DFT results

| Compound | Symmetry | System | measured | Method | Remark | Result |
|---|---|---|---|---|---|---|
| GaInSSe | R3m, No. 160 | - | - | PBE+D3(BJ) | - | lattice constant a 3.802 Å; lattice parameter c 24.18 Å; density 4.863 g/cm3; ⟨d_NN⟩ 2.510 Å; mean layer spacing 8.061 Å |
| C15 Al₂Ca | - | - | a = 8.04 Å (C15 (Cu2Mg type), diffraction) | DFT-PBEsol | - | lattice constant a 7.937 Å |
| Fe₂GeMn | R3̄m, No. 166 | - | - | DFT-PBE | doubtful | lattice constant a 4.027 Å; lattice parameter c 9.886 Å |
| MoSe₄Ta | - | isolated sheet | - | DFT-PBE | - | lattice constant a 3.405 Å; length of lattice vector b 5.907 Å; thickness t measured between outermost atomic centres 3.350 Å |
| LiPdO6Cl | P312 | - | - | DFT-PBE | - | lattice constant a 4.877 Å; lattice parameter c 4.726 Å |
| δ3-MoN | - | point defect C_N (site 2 of 2), 1 in 16 | - | DFT-PBE | - | lattice constant a 5.744 Å; lattice parameter c 5.665 Å; ⟨d⟩ from the doped site to its 6 NNs 2.165 Å; change in average atomic volume 0.181 % |
| Al₄HfMgN₆ | Cm, No. 8 | - | - | DFT-PBEsol | - | lattice constant a 5.625 Å; length of lattice vector b 9.765 Å; lattice parameter c 5.010 Å; density 4.764 g/cm3; ⟨d_NN⟩ 1.913 Å; mean separation ⟨d⟩ between magnesium and its 4 closest neighbors 2.111 Å |
| Ag₂Sr | Imma, No. 74 | - | a = 4.817, b = 7.71, c = 8.263 Å (diffraction, on the paper's own axes) | DFT-PBE | - | lattice constant a 4.849 Å; length of lattice vector b 7.771 Å; lattice parameter c 8.390 Å |
| WMo3S4Te4 | P3m1 | Sb substituting for Te (site 1 of 4), 1 in 12 | - | rev-vdW-DF2 | - | lattice constant a 3.351 Å; ⟨d⟩ from the doped site to its 3 NNs 2.778 Å; change in average atomic volume -0.356 % |
| Mo₂SeTe₃ | P3m1, No. 156 | point defect Sb_Te (site 2 of 3), 8.33% Sb | - | rVV10 | - | lattice constant a 3.550 Å; lattice parameter c 13.75 Å; ⟨d⟩ from the doped site to its 3 NNs 2.820 Å; change in average atomic volume -0.692 % |
| LaSi₄Ti₃ | Pm, No. 6 | - | - | DFT (LDA) | - | lattice constant a 5.174 Å; length of lattice vector b 3.648 Å; lattice parameter c 7.135 Å |
| CNNbW | P3m1, No. 156 | - | - | DFT-PBE | - | lattice constant a 2.963 Å; lattice parameter c 17.22 Å |
| Ir₂PdPtSi₄ | Pm, No. 6 | - | - | DFT-PBEsol | - | lattice constant a 5.422 Å; length of lattice vector b 3.524 Å; lattice parameter c 6.027 Å |
| Al₇Ni₆Ru | P4/mmm, No. 123 | - | - | DFT-PBE | - | lattice constant a 2.950 Å; lattice parameter c 19.88 Å |
| MoS₂ | - | point defect Sb_Mo in a sheet, 1 in 12 | - | DFT-PBE | - | lattice constant a 3.244 Å; thickness t measured between outermost atomic centres 3.126 Å; ⟨d⟩ from the doped site to its 6 NNs 2.591 Å; change in the in-plane area per atom 3.936 % |
| α-C₂SiTi₃ | - | point defect Ge_Si, 1 in 8 | - | DFT-PBE | - | lattice constant a 3.077 Å; lattice parameter c 17.75 Å; ⟨d⟩ from the doped site to its 6 NNs 2.728 Å; change in average atomic volume 0.301 % |
| CrLiS₂ | C2/m, No. 12 | point defect Ti_Cr, 1 in 8 | - | DFT-PBEsol | - | lattice constant a 5.825 Å; length of lattice vector b 3.425 Å; lattice parameter c 5.985 Å; ⟨d⟩ from the doped site to its 6 NNs 2.429 Å; change in average atomic volume 0.078 % |
| NbO₁₀Ta₃ | Cm, No. 8 | point defect N_O (site 4 of 8), 10% N | - | DFT-PBE | - | lattice constant a 7.818 Å; length of lattice vector b 7.793 Å; lattice parameter c 6.847 Å; ⟨d⟩ from the doped site to its 2 NNs 2.033 Å; change in average atomic volume 1.177 % |
| AlGaIn₂P₄ | P1, No. 1 | point defect Zn_Ga, under -2% of biaxial strain in the (001) plane (on the ordered crystal's own axes), 1 in 4 | - | DFT-PBEsol | - | lattice constant a 3.918 Å; length of lattice vector b 6.788 Å; lattice parameter c 7.049 Å; ⟨d⟩ from the doped site to its 4 NNs 2.343 Å; change in average atomic volume 0.126 % |
| CdMoO₆Te | P4̄2₁m, No. 113 | - | a = 5.284, c = 9.059 Å (powder X-ray diffraction), density = 5.59 g/cm³ (tetragonal, directly measured density) | PBE+D3(BJ) | - | lattice constant a 5.297 Å; lattice parameter c 9.077 Å; density 5.632 g/cm3; ⟨d_NN⟩ 1.878 Å; mean layer spacing 9.077 Å |
| AlB2-type B₂Y | P6/mmm, No. 191 | point defect N_B, under -1% of biaxial strain in the (0001) plane, 1 in 16 | - | DFT-PBE | - | lattice constant a 3.263 Å; lattice parameter c 3.861 Å; ⟨d⟩ from the doped site to its 3 NNs 1.993 Å; change in average atomic volume -0.347 % |
| S₄Se₂Zr₃ | P1̄, No. 2 | - | - | r²SCAN+D3(BJ) | - | lattice constant a 6.420 Å; length of lattice vector b 6.420 Å; lattice parameter c 7.010 Å; density 4.347 g/cm3; ⟨d_NN⟩ 2.588 Å; mean layer spacing 5.990 Å |
| CoNi₂Si₆ | P3̄m1, No. 164 | point defect As_Si (next to 3 Co, 1 Ni and 6 Si), 1 in 24 | - | DFT-PBEsol | - | lattice constant a 3.783 Å; lattice parameter c 9.355 Å; ⟨d⟩ from the doped site to its 10 NNs 2.566 Å; change in average atomic volume 1.231 % |
| wurtzite BP | P63mc | - | BP (cubic, F-43m): density = 2.97 g/cm³ (theoretical density) | DFT-PBE | - | lattice constant a 3.200 Å; lattice parameter c 5.307 Å; density 2.948 g/cm3; ⟨d_NN⟩ 1.965 Å; minimum atomic pair distance r_min 1.965 Å |